{"formula": "ω-Zr", "sg": "P6/mmm, No. 191", "xc": "DFT-LDA", "remark": "without LO-TO splitting", "highest optical phonon frequency at Γ [cm^-1]": 153}
{"formula": "tetragonal In3LaPt", "sg": "I4mm, No. 107", "case": "-2% biaxial strain in the (001) plane", "xc": "HSE", "calculated band-gap energy [eV]": 0.0}
{"formula": "rhombohedral DyNaS2", "sg": "R-3m, No. 166", "case": "-2% biaxial strain in the (11-20) plane", "xc": "MS1", "magnetic moment per atom [Bohr magnetons per atom]": 1.2}
{"formula": "monoclinic AsNaO6Ti2", "sg": "C2/m, No. 12", "xc": "DD-PBE0", "calculated band-gap energy [eV]": 3.5}
{"formula": "CsCl-type FeSi", "case": "at 6 GPa", "experiment": "FeSi (Pm-3m): bulk modulus = 225 GPa (powder, experimental equation of state to 67 GPa)", "xc": "GGA-PBEsol", "bulk modulus B [GPa]": 288}
{"formula": "trigonal BaBiMoO6", "sg": "P312, No. 149", "xc": "SevenNet-l3i5 (machine-learned potential)", "remark": "without LO-TO splitting", "highest optical phonon frequency at Γ [cm^-1]": 691}
{"formula": "monoclinic Ga2In3P2Sb3", "sg": "C2, No. 5", "case": "+1.6% biaxial strain in the (010) plane", "xc": "GW (G0W0 from HSE06)", "calculated smallest valence-to-conduction band gap at the same k-point [eV]": 0.822}
{"formula": "orthorhombic As3CsMgZn3", "sg": "Pmm2, No. 25", "case": "on the lattice of CsCdZn3As3", "xc": "r²SCAN", "lowest q = 0 optical phonon frequency ν_opt (minus sign if imaginary) [cm^-1]": 41.69}
{"formula": "CaLaIr", "sg": "I4mm", "xc": "HISS+SOC", "remark": "doubtful", "electronic density of states near the Fermi level (within about 0.2 eV) [states/eV per atom]": 0.568, "mean Fermi velocity ⟨v_F⟩ [10⁵ m/s]": 2.071}
{"formula": "tetragonal CoGaMn", "sg": "I4mm, No. 107", "xc": "HSE", "remark": "doubtful", "lowest q = 0 optical phonon frequency ν_opt (minus sign if imaginary) [cm^-1]": 182.2}
{"formula": "rhombohedral MoNi4", "sg": "R-3m, No. 166", "xc": "GGA-PBEsol", "lowest q = 0 optical phonon frequency ν_opt (minus sign if imaginary) [cm^-1]": 85.06}
{"formula": "antifluorite Mg2Sn", "experiment": "bulk modulus = 41.3 GPa (Voigt average from measured stiffnesses)", "xc": "PET-OMAD-S (machine-learned potential)", "bulk modulus B [GPa]": 45}
{"formula": "monoclinic CrGe4V3Zr4", "sg": "C2/m, No. 12", "case": "at 5 GPa", "xc": "DFT-LDA", "electronic density of states near the Fermi level (within about 0.4 eV) [states/eV per atom]": 0.531}
{"formula": "monoclinic Br7Ca2ISr2", "sg": "Cm, No. 8", "xc": "r²SCAN+D3(BJ)", "unit-cell edge length a [angstrom]": 12.85, "lattice constant b [angstrom]": 8.817, "unit cell dimension c [angstrom]": 9.944, "mass density [g/cc]": 3.608, "nearest-neighbor distance averaged over all atoms [angstrom]": 2.951, "angle β between the conventional lattice vectors a and c [deg]": 129.7}
{"formula": "monoclinic SSiTe", "sg": "P21/c, No. 14", "xc": "PET-OMAD-S+D3(BJ) (machine-learned potential)", "volume [Å^3/atom]": 26}
{"formula": "tetragonal NbO8VY2", "sg": "I-4, No. 82", "xc": "GGA-PBEsol", "highest Gamma-point phonon wavenumber of the calculated cell [cm^-1]": 810.0}